Computed values

## fcc Cu, (001) biaxial strain, ε = -0.8%
DFT (r2SCAN) results
bulk resistivity at room temperature: 1.7 μΩ cm
lab value: unstrained Cu (Fm-3m): resistivity = 1.673 μΩ cm (293 K)

## Ta₂Nb (No. 164)
DFT-PBEsol results
bulk resistivity at room temperature: 19.2 μΩ cm

## gamma-VH2 (Fm-3m), -1% biaxial strain in the (001) plane
DFT-PBEsol results
bulk resistivity at room temperature: 11.7 μΩ cm

## NaCl-type LaTe, (111) biaxial strain, ε = -1.5%
DFT-PBEsol results
bulk resistivity at room temperature: 22.0 μΩ cm
lab value: unstrained LaTe (NaCl type, Fm-3m): resistivity = 50 μΩ cm

## B2 CoAl (Pm-3m), -1.5% biaxial strain in the (001) plane
DFT-PBEsol results
bulk resistivity at room temperature: 4.3 μΩ cm
lab value: unstrained CoAl (Pm-3m): resistivity = 16.6 μΩ cm

## face-centered cubic Pt, under uniaxial strain of -2.4% in the [110] direction
DFT-PBEsol results
bulk resistivity at room temperature: 7.9 μΩ cm
lab value: unstrained Pt (Fm-3m): resistivity = 10 μΩ cm (293 K)

## rocksalt YS, (001) biaxial strain, ε = +0.8%
DFT-PBEsol results
bulk resistivity at room temperature: 21.3 μΩ cm

## RuLaSi₃ (No. 107)
DFT-PBEsol results
bulk resistivity at room temperature: 23.1 μΩ cm

## Ga₂Au (No. 225)
DFT-PBEsol results
bulk resistivity at room temperature: 9.6 μΩ cm
lab value: resistivity = 12.9 μΩ cm (293 K, quoted from Jan and Pearson)

## β-MgPd3 (Pm-3m)
DFT-PBEsol results
bulk resistivity at room temperature: 9.0 μΩ cm

## Ag3Sn (Pm-3m)
DFT-PBEsol results
bulk resistivity at room temperature: 7.2 μΩ cm
lab value: Ag3Sn (Cu3Ti type (oP8), Pmmn): resistivity = 12.5 μΩ cm

## B2 AlRu, +2.4% equibiaxial strain in (001), other strain components zero
DFT-PBEsol results
bulk resistivity at room temperature: 8.0 μΩ cm
lab value: unstrained AlRu (Pm-3m): resistivity = 14.3 μΩ cm (polycrystal, 300 K, van der Pauw)

## δ-SnAu (No. 194), (112̄0) biaxial strain, ε = +0.8%
DFT-PBEsol results
bulk resistivity at room temperature: 11.0 μΩ cm
lab value: unstrained SnAu (P63/mmc): resistivity = 8 μΩ cm (298 K)

## rocksalt LuS, (001) biaxial strain, ε = +1.5%
DFT (r2SCAN) results
bulk resistivity at room temperature: 38.3 μΩ cm

## hexagonal NbB₂, under uniaxial strain of +0.5% in the [0001] direction
DFT (r2SCAN) results
bulk resistivity at room temperature: 10.0 μΩ cm
lab value: unstrained NbB2 (P6/mmm): resistivity = 32 μΩ cm (300 K)

## rocksalt TiC, +1.6% equibiaxial strain in (001), other strain components zero
DFT (r2SCAN) results
bulk resistivity at room temperature: 13.8 μΩ cm
lab value: unstrained TiC (NaCl type, Fm-3m): resistivity = 52 μΩ cm (298 K)

## ZrNbN₂ (No. 187)
DFT (r2SCAN) results
bulk resistivity at room temperature: 33.9 μΩ cm

## hcp Ag (P63/mmc), at 3 GPa
DFT-PBEsol results
bulk resistivity at room temperature: 1.8 μΩ cm
lab value: Ag (fcc, Fm-3m) at ambient pressure: resistivity = 1.6 μΩ cm (293 K)

## HfTaC₂ (No. 123), lattice fixed to that of TaNbC₂
DFT (r2SCAN) results
bulk resistivity at room temperature: 13.6 μΩ cm

## TaNb (No. 221)
DFT (r2SCAN) results
bulk resistivity at room temperature: 16.4 μΩ cm
lab value: Nb0.5Ta0.5 (alloy, Im-3m): resistivity = 16.66 μΩ cm (300 K, drawn wire)

## B1 HfC
DFT-PBEsol results
bulk resistivity at room temperature: 13.4 μΩ cm
lab value: resistivity = 40 μΩ cm (ceramic)

## AlB2-type TiB₂
DFT (r2SCAN) results
bulk resistivity at room temperature: 6.9 μΩ cm
lab value: resistivity = 6.6 μΩ cm (single crystal, 298 K, four-point ac impedance)

## L12 Ag₃Mg, (001) biaxial strain, ε = -1.6%
DFT-PBEsol results
bulk resistivity at room temperature: 3.0 μΩ cm

## TaMoC₂ (No. 164)
DFT-PBEsol results
bulk resistivity at room temperature: 37.7 μΩ cm